DFT results

PBE+U gives α-VSO<sub>5</sub> in P4/n (ferromagnetic) a highest spin magnetic moment among all atomic sites of 1.060 Bohr magnetons.

MACE-MPA-0 (machine-learned potential) gives intermetallic Ta<sub>5</sub>Nb<sub>2</sub>Ru<sub>7</sub> in P4/mmm (+4.5% isotropic strain within the (001) plane) a volume of 16.3 Å^3/atom.

LDA gives GeSi3O8 in C2 (-0.8% uniaxial strain along [100]) an effective mass of electrons of 0.58 m_e.

In the lab, NbN (Fm-3m) shows a volume of 10.57 Å³/atom (diffraction). TPSS predicts that cubic niobium nitride has a volume of 10.8 Å^3/atom.

When unstrained PbSe (Fm-3m) is measured, the volume is 28.71 Å³/atom (diffraction). PBEsol predicts that rock-salt lead selenide in Fm-3m (-0.8% isotropic strain within the (110) plane) has a volume of 28.1 Å^3/atom.

PBE gives the vanadium titanium carbide V<sub>2</sub>TiC<sub>3</sub> in P-3m1 (in the unit cell of Ta<sub>2</sub>TiC<sub>3</sub>) an average nearest-neighbor distance of 2.207 angstrom and an average V-site bond length (6 nearest neighbors) of 2.203 angstrom.

MACE-MPA-0 (machine-learned potential) predicts that the aluminum niobium telluride AlNbTe<sub>2</sub> in P-3m1 has a K<sub>0</sub> of 31 GPa.

PET-MAD-S 1.6 (machine-learned potential) predicts that Cu<sub>2</sub>GePBi in P4mm has a heat of formation of 0.18 eV per atom.

PBEsol predicts that the barium lead zirconium oxide Ba<sub>2</sub>PbZr<sub>3</sub>O<sub>9</sub> in P4/mmm (5 GPa) has a calculated bandgap energy of 3.36 eV.

PET-OMat-S (machine-learned potential) gives the vanadium selenide V<sub>2</sub>Se<sub>5</sub> in Pbam a softest optical mode frequency at q = 0 (negative if unstable) of 23.55 cm⁻¹.

PET-OMAD-S (machine-learned potential) predicts that ordered Ga<sub>0.25</sub>Al<sub>0.75</sub>As<sub>0.25</sub>Sb<sub>0.75</sub> in Cm (+2% isotropic strain within the (100) plane) has a volume of 28.2 Å^3/atom.

PBEsol predicts that the yttrium ruthenium silicide YRu<sub>3</sub>Si<sub>2</sub> in P6/mmm (-0.5% isotropic strain within the (11-20) plane) has an ε<sub>⊥</sub> (normal to the (11-20) plane) of 0.496 %.

PBE predicts that SnSi3 in Fmm2 (on the lattice of GeSi3) has an isotropic shear modulus μ (Hill approximation) of 31.29 GPa and an E<sub>VRH</sub> of 85.24 GPa.

SevenNet-0 (machine-learned potential) gives TiTaO4 in Cmc21 a volume of 13.0 Å^3/atom.

PBEsol predicts that Mg<sub>4</sub>VNbSc<sub>2</sub>Sb<sub>4</sub> in C222 has a density ρ of 5.405 g cm⁻³, an average nearest-neighbor distance of 2.898 angstrom, an a of 9.357 angstrom, a lattice constant b of 9.791 angstrom, a c of 5.487 angstrom and an average distance from the Mg site to its first coordination shell of 3.190 angstrom.

LDA (VWN) predicts that Au3CuSn4 in P2/m has a DOS near E<sub>F</sub> (about ±0.2 eV) of 0.332 states/eV per atom.

PBEsol gives Ge<sub>2</sub>SiN<sub>4</sub> in I-42d (-1.2% isotropic strain within the (001) plane) an energy relative to the unstrained structure of 2.881 meV atom⁻¹ and an average in-plane normal stress (+ tensile, − compressive) of -3.197 GPa.

PBEsol predicts that ordered Zr<sub>0.5</sub>Ti<sub>0.5</sub>Si in Pmc2<sub>1</sub> (+0.5% [001] uniaxial strain) has a DOS near E<sub>F</sub> (about ±0.2 eV) of 0.295 states/eV per atom, an energy relative to the unstrained structure of 0.202 meV atom⁻¹ and a σ (uniaxial, tension positive) of 0.870 GPa.

SevenNet-l3i5 (machine-learned potential) predicts that TiSn3O6 in P4/mmm has a heat of formation of -1.71 eV per atom.

PBEsol predicts that orthorhombic antimony(III) oxide in Pccn (+0.5% isotropic strain within the (010) plane) has a distance from Sb to its farthest first-shell neighbor of 2.062 angstrom and an ε<sub>⊥</sub> (normal to the (010) plane) of -0.031 %.

LDA gives TaFeSe<sub>2</sub>Te<sub>2</sub> in P-6m2 a magnetization M of 0.29 μB per atom.

PBEsol predicts that the magnesium titanium boride Mg<sub>2</sub>TiB<sub>6</sub> in Cmmm has a calculated bandgap energy of 0.00 eV.

rev-vdW-DF2 predicts that the magnesium iron selenide MgFe<sub>3</sub>Se<sub>4</sub> in P-4m2 (ferromagnetic) has a volume of 20.3 Å^3/atom.

In the lab, Rh (Fm-3m) shows a shear modulus of 147 GPa (fcc, 298 K, annealed), a Young's modulus of 378.93 GPa (A1), a C11 of 413 GPa (single crystal) and a C12 of 193.5 GPa (single crystal, 300 K). PBE gives Rh in Fm-3m a DOS near E<sub>F</sub> (about ±0.2 eV) of 1.363 states/eV per atom, a Fermi-surface average of v<sub>F</sub> of 5.872 10⁵ m/s, an isotropic shear modulus μ (Hill approximation) of 153.3 GPa, an E<sub>VRH</sub> of 383.9 GPa, a C<sub>11</sub> of 411.9 GPa and a C<sub>12</sub> of 180.8 GPa.